DFT results

With PBEsol, we obtain for TaRuCoAl (P4mm) (+0.75% biaxial strain in the (001) plane) a cell volume per atom of 13.8 Å³/atom.

With r2SCAN, we obtain for As2CdO6 (P-31m, no. 162) an elastic modulus C33 of 176.7 GPa, an elastic modulus C44 of 46.40 GPa, a Poisson's ratio (Voigt–Reuss–Hill average) of 0.301, a speed of sound (longitudinal, polycrystalline) of 6.464 km/s, a polycrystalline transverse sound velocity of 3.449 km/s and a Debye temperature (elastic) of 513.7 K.

With PBEsol, we obtain for Cd3S2Te (Cmc2_1, no. 36) (+3.6% uniaxial strain along [100]) a calculated energy gap of 0.83 eV.

With rev-vdW-DF2, we obtain for Ge3Sn2C3 (P3m1) (+3.6% uniaxial strain along [0001], other dimensions held) an average nearest-neighbour interatomic distance of 2.071 Å, a minimum first-shell distance around Sn of 2.224 Å and a distance from tin to the furthest atom in its first coordination sphere of 3.003 Å.

With PET-OMat-S (machine-learned potential), we obtain for Fe2MnNi3 (Pmmm, no. 47) (+0.75% biaxial strain in the (100) plane) a cell volume per atom of 11.5 Å³/atom.

With PET-OMat-S (machine-learned potential), we obtain for double perovskite CrO6Sr2W a cell volume per atom of 12.8 Å³/atom.

Calculations on Ga3Al3N2P4 (Cm) (-1.6% biaxial strain in the (010) plane) with SevenNet-0+D3(BJ) (machine-learned potential) yield a cell volume per atom of 17.0 Å³/atom.

Calculations on Al3As2Sb (P3m1, no. 156) with PBE+D2 yield a ΔE_f of -0.31 eV atom⁻¹.

Calculations on Ba2O6PrSb (Fm-3m, no. 225) (+2.4% biaxial strain in the (110) plane) with SevenNet-l3i5 (machine-learned potential) yield a cell volume per atom of 17.0 Å³/atom.

Calculations on a sheet of HfSn2S5Se (-1.5% biaxial strain in its plane) with PBEsol (remark: doubtful) yield an ionization energy of 6.18 eV.

With PBE0@PBE, we obtain for Hf2S6Zr (C2/m, no. 12) (-4.5% biaxial strain in the (001) plane, other dimensions held) a calculated smallest valence-to-conduction band gap at the same k-point of 1.936 eV.

Calculations on Li2Nb4O11 (C2/m, no. 12) with rev-vdW-DF2 (remark: doubtful) yield an electron effective mass of 1.30 m_0.

With LDA, we obtain for ordered SnS0.75Se1.25 (Cm, no. 8) (+2% biaxial strain in the (100) plane) an energy relative to the unstrained structure of 6.880 meV/atom and an average in-plane stress (σ_xx + σ_yy)/2 (tensile > 0) of 2.263 GPa.

Calculations on CuMg6MnO8 (P4/mmm, no. 123) with r2SCAN yield a highest spin magnetic moment among all atomic sites of 4.260 Bohr magnetons.

Measurements on Fe3Al (D03, Fm-3m) at ambient pressure find an ordered moment of 1.46 μB (for Fe, Fe1 site). With WC, we obtain for Fe3Al (Fm-3m) (at 2.5 GPa) an average v_F of 2.293 10⁵ m/s and a highest spin magnetic moment among all atomic sites of 2.285 Bohr magnetons.

With SevenNet-l3i5 (machine-learned potential), we obtain for LaNi3Pb2 (P6/mmm, no. 191) (at 4.5 GPa) a cell volume per atom of 18.8 Å³/atom.

Calculations on Fe2Ni (Fd-3m, no. 227) with r2SCAN yield a N(E) within ~0.2 eV of E_F of 0.668 states/eV per atom, a spin polarisation of the electronic states near the Fermi level of -27.20 % and a highest spin magnetic moment among all atomic sites of 2.668 Bohr magnetons.

With PBE, we obtain for GeMgO6Sn2 (R3, no. 146) a cell volume per atom of 12.7 Å³/atom.

In experiments on unstrained O3SnSr (Pnma), the volume is 13.13 Å³/atom (diffraction). With rigid-ion Morse (force field), we obtain for O3SnSr (R-3, no. 148) (-2% uniaxial strain along [0001]) a cell volume per atom of 14.7 Å³/atom.

Calculations on F7Mn3Na (Imma, no. 74) with r2SCAN yield a calculated k-mesh bandgap (can be wider than the actual bandgap, values under 0.1 eV given as 0) of 1.87 eV.

Experimentally, unstrained Fe2GeMn (alloy, P63/mmc) has a saturation moment per atom of 1.375 μB (saturation magnetization). Calculations on Fe2GeMn (R-3m, no. 166) (+1.5% biaxial strain in the (0001) plane) with PBE (remark: doubtful) yield a total magnetic moment per atom of 0.00 μ_B/atom.

In the lab, NNb (Fm-3m) shows a volume of 10.57 Å³/atom (diffraction). Calculations on cubic NNb with PW91 yield a cell volume per atom of 10.8 Å³/atom.

With PBEsol, we obtain for ClLuPY (R3m, no. 160) a lattice parameter along the a axis of 3.917 Å, a unit-cell edge length c of 19.12 Å, a calculated density of 6.478 g/cm^3 and an average nearest-neighbour interatomic distance of 2.693 Å.

Experiment gives C (Fd-3m) a volume of 5.67 Å³/atom (283 K, diffraction). Calculations on C (Fd-3m) with MS2 yield a cell volume per atom of 5.6 Å³/atom.